Q: What does DFT-r2SCAN give for Z-phase TaCrN (P4/nmm, no. 129)?
A: The volume per atom is 11.0 Å3/atom.

Q: What does DFT (LDA) give for SrMgPt2Al (I-4m2)?
A: The volume per atom is 19.7 Å3/atom.

Q: What does DFT-HSE06 give for ordered Sn$_{0.5}$Ge$_{0.5}$ (F$\bar{4}$3m, no. 216)?
A: The volume per atom is 28.8 Å3/atom.

Q: What does GFN1-xTB (tight binding) give for 2H-WS$_{2}$ (+2.25% [11$\bar{2}$0] uniaxial strain)?
A: The volume per atom is 17.3 Å3/atom.
Experiment gives unstrained WS2 (P63/mmc) a volume of 17.68 Å³/atom (diffraction).

Task: estimate the DFT-PBEsol result for Mg$_{2}$Ni (I4/mcm, no. 140).
Answer: K$_{0}$ 66 GPa

Task: estimate the r2SCAN+D3(BJ)-ATM result for BiTaSe$_{4}$ (I4$_{1}$/a, no. 88).
Answer: lowest q = 0 optical phonon frequency ν$_{opt}$ (minus sign if imaginary) -25.72 cm⁻¹

Q: What does MS-B86bl give for InGa3P3As (Amm2) (+0.5% uniaxial strain along [001]) (remark: doubtful: the cell may not be fully relaxed)?
A: The calculated E$_{gap}$ is 1.02 eV.

Task: estimate the PBEsol on HSE06 bands + spin-orbit coupling result for Sc$_{2}$Te$_{3}$ (P$\bar{3}$m1, no. 164).
Answer: orientation-averaged electron mobility at 300 K 73.28 cm² V⁻¹ s⁻¹, basal-plane electron mobility at 300 K 79.76 cm² V⁻¹ s⁻¹, 300 K electron mobility along the crystallographic c-axis 60.31 cm² V⁻¹ s⁻¹, hole mobility μ$_{h}$ at 300 K (averaged over directions) 197.8 cm² V⁻¹ s⁻¹, hole mobility in the ab plane at 300 K 258.5 cm² V⁻¹ s⁻¹ and 300 K hole mobility along the crystallographic c axis 76.48 cm² V⁻¹ s⁻¹

Task: estimate the PET-OMAD-S (machine-learned potential) result for MgCu$_{2}$SiS$_{4}$ (I$\bar{4}$2m, no. 121).
Answer: lowest q = 0 optical phonon frequency ν$_{opt}$ (minus sign if imaginary) 85.68 cm⁻¹, mean phonon thermal conductivity κ$_{ph}$ at a temperature of 300 K 4.966 W/mK, phonon thermal conductivity perpendicular to the c-axis at 300 K 5.287 W/mK, c-axis phonon thermal conductivity κ$_{ph}$ at T = 300 K 4.323 W/mK and mean phonon thermal conductivity κ$_{ph}$ at 300 K, excluding phonon-isotope scattering 5.004 W/mK

Q: What does DFT-r2SCAN give for ordered Mg$_{0.5}$Cd$_{0.5}$Se (P$\bar{4}$m2, no. 115) ((100) in-plane biaxial strain of -0.75%)?
A: The low-frequency dielectric constant is 8.1.

Task: estimate the rVV10 result for TaW$_{2}$MoCo$_{2}$ (Fmm2, no. 42).
Answer: volume per atom 14.8 Å3/atom

Task: estimate the DFT-PBEsol result for LiNbO3-type MgTiO3 (R3c).
Answer: average electron effective mass 1.82 m_e

Task: estimate the optB86b-vdW result for RuCuAl2 (Cm).
Answer: near-Fermi-level density of states (DOS, window half-width ≈ 0.2 eV) 0.183 states/eV per atom and Fermi velocity averaged over the Fermi surface 6.511 10⁵ m/s

Q: What does r2SCAN+D3(BJ)+SOC give for LaYCu$_{2}$Ge$_{2}$ (P$\bar{3}$m1, no. 164)?
A: The volume per atom is 20.1 Å3/atom.

Task: estimate the N12-SX result for ordered Mg$_{0.5}$Cd$_{0.25}$Zn$_{0.25}$Te (P$\bar{4}$m2, no. 115) (+3% equibiaxial strain in (110), other strain components zero).
Answer: calculated E$_{g}$^dir 2.150 eV

Task: estimate the DFT-PBEsol result for SnNb2O6 (C2/c) (-1.5% biaxial strain in the (001) plane).
Answer: energy difference ΔE with respect to the unstrained lattice 3.961 meV atom⁻¹ and average in-plane stress (tensile positive) -3.333 GPa

Q: What does PET-OMat-S (machine-learned potential) give for VB$_{3}$ (C2/m, no. 12)?
A: The K$_{0}$ is 257 GPa.

Q: What does SevenNet-l3i5 (machine-learned potential) give for ordered Mg$_{0.5}$Zn$_{0.5}$Se (R$\bar{3}$m, no. 166)?
A: The lowest q = 0 optical phonon frequency ν$_{opt}$ (minus sign if imaginary) is 41.76 cm⁻¹.

Task: estimate the DFT-PBEsol result for wolframite-type GaTaO4 (P2/c).
Answer: average electron effective mass 0.90 m_e

Task: estimate the AM05 result for stannite Cu$_{2}$CdGeSe$_{4}$ ((001) in-plane biaxial strain of -3.6%) (remark: without LO-TO splitting).
Answer: highest Γ-point phonon frequency 261 cm⁻¹
As measured, unstrained Cu2CdGeSe4 (Pmn21) has a highest zone-centre phonon of 277 cm⁻¹ (powder, 295 K, micro-Raman).

Task: estimate the MEAM (force field) result for AlN (Fm-3m) (-1.5% biaxial strain in the (111) plane, other dimensions held).
Answer: energy difference ΔE with respect to the unstrained lattice 9.341 meV atom⁻¹ and average in-plane stress (tensile positive) -12.16 GPa

Task: estimate the DFT-PBEsol result for KIrS$_{2}$ (R$\bar{3}$m, no. 166).
Answer: Debye temperature Θ$_{D}$ from the average sound velocity 323.2 K

Task: estimate the PET-OMat-S (machine-learned potential) result for CaLaAuGa (F$\bar{4}$3m, no. 216).
Answer: volume per atom 25.9 Å3/atom

Task: estimate the SevenNet-l3i5 (machine-learned potential) result for RbK2H2F (I4/mmm).
Answer: volume per atom 23.4 Å3/atom

Task: estimate the rSCAN result for ZrPtNi4 (F-43m) (at 2.5 GPa).
Answer: near-Fermi-level density of states (DOS, window half-width ≈ 0.2 eV) 0.934 states/eV per atom

Task: estimate the DFT-HSE06 result for Ga$_{2}$NAs (P$\bar{4}$m2, no. 115).
Answer: calculated E$_{g}$^dir 0.636 eV

Q: What does GAM give for ordered Mg$_{0.2}$Hg$_{0.8}$Se$_{0.2}$Te$_{0.8}$ (Imm2, no. 44) (pressure: 1 GPa)?
A: The lowest q = 0 optical phonon frequency ν$_{opt}$ (minus sign if imaginary) is 11.84 cm⁻¹.

Q: What does DFT-PBEsol give for γ-TiAl (P4/mmm, no. 123) (applied [001]–[110] shear of +1.2%) (remark: without LO-TO splitting)?
A: The highest Γ-point phonon frequency is 312 cm⁻¹.

Q: What does DFT-HSE06 give for NiPtAg$_{2}$O$_{4}$ (P2/m, no. 10) (+3% [010] uniaxial strain)?
A: The first-shell Ni bond distance (max.) is 1.915 Å and the average Poisson strain is -0.661 %.

Q: What does DFT-HSE06 give for Rb$_{3}$BAs$_{2}$ (C2/c, no. 15)?
A: The volume per atom is 35.3 Å3/atom.
When it is measured, the volume is 34.62 Å³/atom (diffraction).

Q: What does DFT-PBEsol give for Pt$_{5}$PdSi$_{3}$ (Amm2, no. 38)?
A: The formation energy per atom is -0.68 eV/atom.

Q: What does PET-MAD-S 1.6 (machine-learned potential) give for KRbMg$_{3}$GeP$_{4}$ (P2, no. 3)?
A: The volume per atom is 25.3 Å3/atom.